Calculated properties

In4Se3S in No. 156 by r2SCAN+rVV10 => bulk modulus K 29 GPa
WMoO4 in Pnc2, on the lattice of WTiO4 by DFT (LDA) => calculated band gap Eg 0.00 eV
Ag4InBi in No. 187 by DFT-r2SCAN => density of electronic states g(E) within roughly 0.2 eV on either side of the Fermi level 0.281 states/eV per atom
Sr2InTaO6 in No. 87 by DFT-r2SCAN (remark: doubtful) => direction-averaged hole mass mh (harmonic mean) 2.421 m_e
Al3Sb2P in No. 119 by DFT-PBE => bulk modulus K 58 GPa
delta-titanium mononitride by r2SCAN+SOC => average volume per atom 9.5 Å³/atom; vs measured: volume = 9.51 Å³/atom (diffraction)
Hf2ZrSnO8 in No. 111 by SevenNet-0 (machine-learned potential) => average volume per atom 11.5 Å³/atom
WP (tungsten monophosphide) in No. 187, (0001) plane strained biaxially by +1.5% by PET-OMat-S (machine-learned potential) => minimum optical phonon frequency ω_min at the Γ point (imaginary modes negative) 343.4 cm^-1
CsSbO2 in No. 15 by r2SCAN+rVV10 => calculated band gap Eg 2.70 eV
HfSnSe2Te2, 2D form, lattice parameters set to HfTiSe2Te2 values by DFT-PBEsol => density of electronic states g(E) within roughly 0.2 eV on either side of the Fermi level 0.271 states/eV per atom
ZrCrMnOs in No. 119, lattice parameters set to ZrMoMnOs values by DFT (LDA) (remark: doubtful) => density of electronic states g(E) within roughly 0.4 eV on either side of the Fermi level 1.296 states/eV per atom, spin polarization near EF 39.24 %, highest spin moment of any atom 2.028 Bohr magnetons
fcc Ir in Fm-3m by PW91 => average volume per atom 14.5 Å³/atom; vs measured: volume = 14.15 Å³/atom (diffraction)